[LDA+SOC] UReB3 [P63/mmc, no. 194], under biaxial strain of +3.6% in the (0001) plane: electronic DOS in a window of about ±0.2 eV centered on the Fermi energy = 0.940 states/eV per atom, total energy per atom referenced to zero strain = 56.93 meV/atom, average in-plane stress (tensile positive) = 21.46 GPa
[MEAM (force field)] carborundum [P3m1, no. 156], under biaxial strain of +1% in the (11-20) plane: volume per atom = 10.5 Å³ per atom [expt.: unstrained SiC (R3m): volume 10.33 Å³/atom (diffraction)]
[GW (G0W0@PBEsol)] Sn2O3H2 [R-3, no. 148]: strong-absorption onset (α = 10 μm⁻¹) = 5.333 eV, optical reflectivity at a wavelength of 589 nm = 9.027 %, n(589 nm) = 1.859, optical constant k at λ = 589 nm = 0.000, n(193 nm) = 2.275, optical constant k at λ = 193 nm = 0.340
[r2SCAN] W4NiGaS8 [F-43m, no. 216] (remark: without LO-TO splitting): highest phonon wavenumber at q = 0 (without LO–TO splitting) = 574 cm-1
[PBEsol] YNi2Ge2 [I4/mmm, no. 139]: volume per atom = 15.6 Å³ per atom
[TM] CrRuFeGa [F-43m, no. 216]: volume per atom = 12.2 Å³ per atom
[HSE06] ordered Mg0.5Zn0.5O [R3m, no. 160]: calculated band gap E_g = 3.19 eV [expt.: Mg0.5Zn0.5O (alloy): band gap 4.5 eV (film)]
[r2SCAN] Ag6AsPO8 [R3, no. 146], under biaxial strain of -4.5% in the (10-10) plane (remark: doubtful: the cells may differ in a second way, such as a distortion that only some of them made, so their differences needn't come from the stated change): average electron effective mass = 0.40 m₀
[DSH] TiSHBr [R3m]: calculated band gap E_g = 2.15 eV
[PBEsol] Ba2IrO4 [I4/mmm, no. 139], same cell size and shape as Sr2IrO4: compression modulus = 212 GPa
[HSE06] Sc4Ni3In [R-3m, no. 166], same cell size and shape as Sc4Pd3In: elastic tensor component C33 = 111.0 GPa, elastic tensor component C44 = 34.23 GPa, Voigt-Reuss-Hill Poisson ratio ν_VRH = 0.344, isotropic aggregate V_P = 4.305 km/s, isotropic aggregate V_S = 2.097 km/s, Debye temperature from elastic constants = 262.4 K
[r2SCAN+D3(BJ)] TiMo2S8 [P-3m1, no. 164], P = 3 GPa (remark: doubtful: the cell's symmetry or starting geometry may have kept it from a lower structure): volumetric change = -17.57 %
[PBEsol+SOC] SrRuTeO6 [P-31m] (remark: doubtful: it includes the strain energy of another functional's geometry): ΔE relative to the P312 configuration = 108.4 meV/atom
[PBEsol] La2Ni4RhB4 [Fmmm, no. 69]: density = 7.939 g/cm3, average nearest-neighbor distance = 2.189 Å, length of lattice vector a = 5.120 Å, lattice constant b = 10.04 Å, unit cell dimension c = 10.72 Å, average distance from the Ni site to its 4 nearest neighbors = 2.029 Å
[PBEsol] Lu2RhCuGe4 [Amm2]: volume per atom = 17.8 Å³ per atom
[PBE0] AlGaTa2O8 [Cm]: calculated band gap E_g = 6.38 eV